Computed values

| Crystal | Symmetry | System | Method | Remark | Conduction band minimum below the vacuum level [eV] | measured |
|---|---|---|---|---|---|---|
| KCNSe (010) | Pbcm, no. 57 | 6.7 Å slab | r2SCAN | - | 1.61 | - |
| Ga<sub>4</sub>Te<sub>2</sub>SeS | - | neutral point defect V<sub>Ga</sub> (site 5 of 8) in a sheet, 32-atom host supercell | PBEsol | doubtful | 5.28 | - |
| Re2SSe2Te | P-1 | sheet, 2 layers | LAK | - | 3.91 | - |
| Cd<sub>2</sub>Mg<sub>2</sub>KAs<sub>3</sub> (11-20) | R-3m, no. 166 | 4.4 Å slab | SOGGA | - | 2.89 | - |
| ZnHg<sub>2</sub>CdS<sub>4</sub> (11-20) | P3m1, no. 156 | 8.1 Å slab | HSE06 | - | 4.19 | - |
| Sn<sub>2</sub>Ge<sub>2</sub>S<sub>3</sub>Se<sub>5</sub> | Pm, no. 6 | ultrathin sheet, 3 ML | r²SCAN+D3(BJ) | doubtful | 5.81 | - |
| BiSeI (bismuth selenoiodide) | P2<sub>1</sub>/m, no. 11 | ultrathin sheet, 3 ML | TASK | - | 4.00 | BiSeI (Pnma): electron affinity 4.1 eV (film, UPS ionisation energy minus the measured optical gap) |
| CrNbTe<sub>5</sub> (010) | P2<sub>1</sub>/m, no. 11 | 7.6 Å slab | r2SCAN | - | 5.11 | - |
| Ga3PAs2 | C2221 | (110) surface, 5.3 Å film | PBEsol | doubtful: the cells may differ in a second way, such as a distortion that only some of them made, so their differences needn't come from the stated change | 3.63 | - |
| Pb<sub>4</sub>CaS<sub>5</sub> (001) | Immm, no. 71 | 10.4 Å slab | LAK | - | 3.53 | - |
| SnAgCl<sub>3</sub> (10-10) | R-3, no. 148 | 4.1 Å slab | HSE06 | - | 2.65 | - |
| MgAs2O6 | P-31m | (11-20) surface, 7.2 Å film | HSE06 | - | 4.96 | - |